First-principles data

[rev-vdW-DF2] InSiTe3 [#162]: vacuum level offset ΔE_vac between the two sides of an isolated layer = 0.00 eV
[HSE06] LaMo5O8 [#14]: calculated minimum direct energy gap = 0.57 eV, mass per unit volume = 7.76 g cm⁻³
[HSE06] perovskite YVO3 [#62]: average volume per atom = 11.2 A^3/atom [measured: volume = 11.14 Å³/atom (diffraction)]
[r2SCAN, from the Fermi surface] Rh5Ga2Al [Pbam]: average plasma frequency = 2.78 eV